DFT results

| compound | symmetry | case | theory | remark | result | measured |
|---|---|---|---|---|---|---|
| Ni2SeS | P-6m2 | (11-20) face, 5.4 Å thin film | DFT (LDA) | doubtful: it includes the strain energy of another functional's geometry | surface formation energy 0.81 J/m^2 | - |
| sodium silver selenide (NaAgSe) | P4/nmm | neutral Ag-on-Na antisite defect (Ag_{Na}), 24-atom host supercell | PBE0 | - | theoretical largest eigenvalue gap in the neighborhood of the Fermi level 1.587 eV; theoretical E_gap (HOMO-LUMO) 1.587 eV | - |
| magnesium cadmium zinc selenide (Mg2CdZn3Se6) | P31m | - | GLLB-SC | - | hole effective mass mh* harmonically averaged over directions 0.421 m_e | - |
| Si3C2Ge | I-4m2 | - | PET-MAD-S 1.6 (machine-learned potential) | - | average volume per atom 13.1 A^3/atom | - |
| barium tin sulfide (Ba2SnS4) | P21/c | - | DFT-PBE | - | unit-cell parameter a 8.575 Å; unit-cell edge length b 8.790 Å; length of lattice vector c 12.12 Å; angle between the a and c axes of the conventional cell 112.7 degrees | - |
| Pb2CdHg3Se2Te4 | Cm | - | DFT-r2SCAN | - | theoretical band gap 0.83 eV | - |
| Co | Fm-3m | (110) surface, 3.7 Å film | DFT-PBE | - | work function φ 4.34 eV | Co (fcc, Fm-3m): work function 5 eV |
| ZnZrO3 | R3c | neutral Zr vacancy, 40-atom cell, from the pure elements | DFT (LDA) | doubtful: it includes the strain energy of another functional's geometry | formation energy E_f 16.32 eV | - |
| α-ZnP2 | P43212 | - | DFT-PBEsol | - | average volume per atom 19.3 A^3/atom | volume 19.99 Å³/atom (diffraction) |
| barium copper oxide (Ba2CuO3) | Immm | (010) face, 8.2 Å thin film | DFT-PBE | doubtful: it includes the strain energy of another functional's geometry | surface formation energy 0.55 J/m^2 | - |
| palladium sulfide (Pd4S) | P-421c | (001) face, 5.5 Å thin film | DFT-PBEsol | - | work function φ 5.16 eV | - |
| Na | Im-3m | - | DFT-PBE | - | mean density of states in a window of roughly ±0.4 eV centred on EF 0.438 states/eV per atom; G_Hill 4.40 GPa; VRH Young's modulus 11.44 GPa; elastic constant C11 12.52 GPa; elastic constant C12 8.15 GPa; elastic constant C44 7.00 GPa | shear modulus 2.53 GPa (bcc, 298 K), Young's modulus 3.9 GPa (polycrystal, 295 K, nanoindentation), C11 7.4 GPa (bcc, single crystal, 300 K, adiabatic), C12 6.2 GPa (300 K), C44 4.2 GPa (300 K) |
| tetragonal WO3 | P4/ncc | (100) face, 13.4 Å thin film | PET-OMAD-S (machine-learned potential) | - | surface formation energy 0.90 J/m^2 | - |
| titanium tungsten aluminum carbide (TiW3Al2C2) | P3m1 | - | PET-OMat-S (machine-learned potential) | - | G_Hill 100.8 GPa; VRH Young's modulus 255.9 GPa; elastic constant C11 299.3 GPa; elastic constant C12 91.91 GPa; elastic constant C13 145.0 GPa; elastic constant C33 304.8 GPa | - |
| hafnium zirconium oxide (HfZrO4) | Cmmm | neutral Hf-site vacancy (V_{Hf}), 24-atom host supercell | DFT-PBEsol | - | average outward displacement of the defect's nearest neighbors 0.342 Å; max. displacement of host atoms 0.980 Å | - |
| orthorhombic SrCuO2 | - | (001) face, 5.9 Å thin film | PET-MAD-S 1.6 (machine-learned potential) | - | surface formation energy 1.07 J/m^2 | - |
| Si2CO6 | C222 | - | MACE-MPA-0 (machine-learned potential) | doubtful: the cell and its end members may not have kept one structure | mixing energy relative to SiO2 and CO2 in the P6222 structure 0.613 meV/atom | - |
| hafnium zirconium tin sulfide (HfZrSn2S8) | Pm | nanosheet, 1L | MS2 | - | E_vac − E_CBM 5.23 eV | - |
| half-Heusler MgPtSb | - | neutral Mg-site vacancy (V_{Mg}), 24-atom host supercell | vdW-DF | - | mean density of states in a window of roughly ±0.4 eV centred on EF 0.461 states/eV per atom | - |
| indium gallium aluminum phosphide (InGaAl4P6) | P3m1 | - | PET-OMat-S+D3(BJ) (machine-learned potential) | doubtful: the cell and its end members may not have kept one structure | mixing energy relative to GaAl2P3 and InAl2P3 in the P3m1 structure 3.743 meV/atom | - |
| titanium tungsten silicide (TiWSi4) | F222 | - | MACE-MPA-0 (machine-learned potential) | - | average volume per atom 13.7 A^3/atom | - |
| magnesium aluminum boride (MgAlB4) | Immm | - | r2SCAN+D3(BJ) | - | mean density of states in a window of roughly ±0.4 eV centred on EF 0.127 states/eV per atom | - |
| β-brass (CuZn) | Pm-3m | (110) face, 6.2 Å thin film | PBE+D3 | - | mean density of states in a window of roughly ±0.2 eV centred on EF 0.376 states/eV per atom | - |
| magnesium zinc oxide (Mg3ZnO4) | Pm-3m | neutral Zn-site vacancy (V_{Zn}), supercell size: 32 atoms, reference: pure elements | DFT-PBE | - | formation energy E_f 3.67 eV | - |